Q: What does r2SCAN give for glaserite-type Na$_{2}$BaMg(PO$_{4}$)$_{2}$ [P$\bar{3}$m1]?
A: The calculated direct band gap is 5.90 eV.

Task: estimate the r2SCAN result for PbAlF$_{5}$ [C2/c].
Answer: calculated direct band gap 5.84 eV

Task: estimate the HSE06 result for NbS$_{2}$I$_{2}$ [P$\bar{1}$].
Answer: calculated direct band gap 2.25 eV

Q: What does HSE06 give for KScO2 [R-3m]?
A: The calculated direct band gap is 5.89 eV.

Task: estimate the HSE06 result for Cd$_{4}$PCl$_{5}$ [C2/m].
Answer: calculated direct band gap 1.19 eV

Experimentally, ScVO4 (I41/amd) has an optical gap of 3.49 eV (77 K, lowest band of the luminescence excitation spectrum).
Q: What does HSE06 give for ScVO$_{4}$ [Cmcm]?
A: The calculated direct band gap is 4.64 eV.

Experiment gives PbI2 (P-3m1) a band gap of 2.32 eV (298 K, direct).
Task: estimate the HSE06 result for 2H-PbI$_{2}$ [P$\bar{3}$m1].
Answer: calculated direct band gap 2.93 eV

Task: estimate the HSE06 result for CsLaBe$_{4}$N$_{4}$ [P4/nbm].
Answer: calculated direct band gap 2.39 eV